Calculated properties

Crystal  Space group  System  Functional  Remark  Result  measured
GeSi9  R3m  -  DFT (LDA)  -  average electron effective mass 0.26 m0  -
B2 NiAl  Pm-3m  -  SevenNet-0 (machine-learned potential)  -  shear modulus (VRH average) 35.28 GPa; isotropic Young's modulus in the Voigt–Reuss–Hill (VRH) scheme 99.07 GPa; Poisson's ratio (Hill) 0.404; isotropic aggregate VP 6.086 km/s; polycrystalline shear wave velocity 2.442 km/s; θD^el 359.4 K  shear modulus = 71.5 GPa (polycrystal, 295 K), Young's modulus = 188 GPa (B2, polycrystal, 298 K, stoichiometric), Poisson's ratio = 0.31 (single crystal, aggregate average of measured single-crystal constants)
NaLiTaNbO6  R3  +3.6% uniaxial strain along [0001]  HSE06@PBE  -  computed energy gap 6.2 eV  -
Ag2Au2OSe  Amm2  -  SevenNet-0 (machine-learned potential)  -  lowest zone-center optical phonon frequency (negative if imaginary) 28.11 cm^-1  -
LiZnAuSn  F-43m  at 6 GPa  r2SCAN+SOC  -  mean atomic volume 16 Å3/atom  -
Ti2Mo3Ni  P3m1  -  LAK  -  near-Fermi-level density of states (DOS, window half-width ≈ 0.2 eV) 1.151 states/eV per atom  -
ilmenite-type MnSnO3  R-3  -  PBE+U  not the ground state  magnetic moment 1.0 μB/atom  -
HfSSe  P3m1  -  PET-MAD-S 1.6+D3(BJ) (machine-learned potential)  -  compression modulus 38 GPa  -
Fe2PtPdNi8  P2/m  +2% biaxial strain in the (001) plane  PET-OMat-S (machine-learned potential)  -  strain-induced change in total energy 9.374 meV/atom; average in-plane normal stress (+ tensile, − compressive) 6.283 GPa  -
InGaAs2  P3m1  -  PET-OMat-S (machine-learned potential)  -  compression modulus 49 GPa  -
PbAlSiH  P3m1  on the lattice of BaAlSiH  r2SCAN+rVV10  -  computed energy gap 0.0 eV  -
B2 RuAl  Pm-3m  +2% biaxial strain in the (001) plane  DFT-PBEsol  -  computed energy gap 0.0 eV  unstrained RuAl (Pm-3m): band gap = 0 eV (metallic, no gap)
Ti2VCN2  C2/m  -0.5% biaxial strain in the (100) plane  GFN1-xTB (tight binding)  -  mean atomic volume 9 Å3/atom  -
AuCuSn2  P-3m1  -  DFT-PBEsol  -  a 4.232 Å; lattice parameter c 5.238 Å; density ρ 10.18 g/cc; average nearest-neighbour interatomic distance 2.670 Å  a = 4.26, c = 5.269 Å (single crystal, X-ray diffraction)
cubic perovskite AlBiO3  Pm-3m  -  r2SCAN+rVV10  -  mean atomic volume 11 Å3/atom  -
TiVSi4  Amm2  +2.4% biaxial strain in the (001) plane  DFT-PBEsol  -  near-Fermi-level density of states (DOS, window half-width ≈ 0.2 eV) 0.527 states/eV per atom; strain-induced change in total energy 15.71 meV/atom; average in-plane normal stress (+ tensile, − compressive) 7.813 GPa  -
CsNi4F13  I-4  -  DFT-r2SCAN  -  largest on-site spin moment 2.100 μB  -
wurtzite InN  P63mc  at 3 GPa  DFT-PBEsol  -  relative volume change -2.079 %  -
SrSnO3  R-3  -3% uniaxial strain along [0001]  DFT-PBEsol  -  computed energy gap 2.8 eV  SrSnO3 (Pnma): optical gap = 3.88 eV (298 K, direct allowed transition, undoped, UV-visible absorption)
HfW5N6  P-6m2  -  PET-OMat-S (machine-learned potential)  -  mean atomic volume 10 Å3/atom  -
KNbO3  Amm2  -  optB88-vdW  -  lowest zone-center optical phonon frequency (negative if imaginary) -68.52 cm^-1  -
AlBP2  Pm  -1% uniaxial strain along [001]  CHGNet 0.3.0 (machine-learned potential)  -  strain-induced change in total energy 0.402 meV/atom; longitudinal stress in uniaxial tension (+) or compression (−) -0.826 GPa  -
GeHfO4  P321  -  HSE03  -  computed energy gap 5.4 eV  -
PdAgCuSb  P3m1  -  DFT (LDA)  -  near-Fermi-level density of states (DOS, window half-width ≈ 0.2 eV) 0.406 states/eV per atom  -
GaTe  R3m  -  HSE06@PBE  -  computed energy gap 0.5 eV  GaTe (C2/m): band gap = 1.66 eV (298 K)
anatase (TiO2)  -  +2% uniaxial strain along [110]  DFT-PBE  -  computed energy gap 2.0 eV  unstrained TiO2 (anatase, I41/amd): band gap = 3.2 eV
CaAuAs  P63/mmc  -  DFT-PBE  -  compression modulus 63 GPa  -
WMo2Si6  C222  +3% biaxial strain in the (010) plane  DFT-r2SCAN  -  mean atomic volume 14 Å3/atom  -
Hf2CN  C2/m  -3% uniaxial strain along [100], other dimensions held  DFT-PBE  -  near-Fermi-level density of states (DOS, window half-width ≈ 0.4 eV) 0.196 states/eV per atom  -
vacancy-ordered double perovskite Rb2TiCl6  Fm-3m  -  DFT-HSE06  -  computed Eg^dir 3.505 eV  -
SeS2  C2  -2% biaxial strain in the (010) plane  r2SCAN+rVV10  -  computed Eg^dir 2.182 eV  -
InAl2P2As  P3m1  -  DFT-r2SCAN  -  average electron effective mass 0.35 m0  -